formula & space group & measured & functional & calculated least direct gap [eV] \\
\hline
CoSiN2 & Pna21 & - & r2SCAN meta-GGA & 1.60 \\
rhombohedral F$_6$HgPt & R-3m & - & HSE06 hybrid DFT & 2.45 \\
rhombohedral O$_6$PbSrTi$_2$ & R3 & - & r2SCAN meta-GGA & 2.82 \\
Mg2Cd5Te2Se5 & Imm2 & - & HSE06 hybrid DFT & 1.70 \\
trigonal BaBi$_2$O$_6$ & P-31m & optical gap 1.93 eV (diffuse reflectance) & HSE06 hybrid DFT & 2.89 \\
monoclinic AgI$_4$Na$_2$ & Cm & - & r2SCAN meta-GGA & 2.16 \\
orthorhombic F$_4$Mo & Cmmm & - & r²SCAN+U & 2.95 \\
tetragonal ordered AgGa$_{0.5}$Al$_{0.5}$Te$_2$ & I-4 & - & HSE06 hybrid DFT & 1.64 \\
RbAcCdTe3 & Cmcm & - & HSE06 hybrid DFT & 2.43 \\
rhombohedral BCPSi & R3m & - & DFT (PBE) & 2.04 \\
alpha-CoO$_4$S & - & - & r²SCAN+U & 3.64 \\
monoclinic NbO$_6$Sr$_2$Y & P2$_1$/c & band gap 3.9 eV (powder, diffuse reflectance) & HSE06 hybrid DFT & 4.92 \\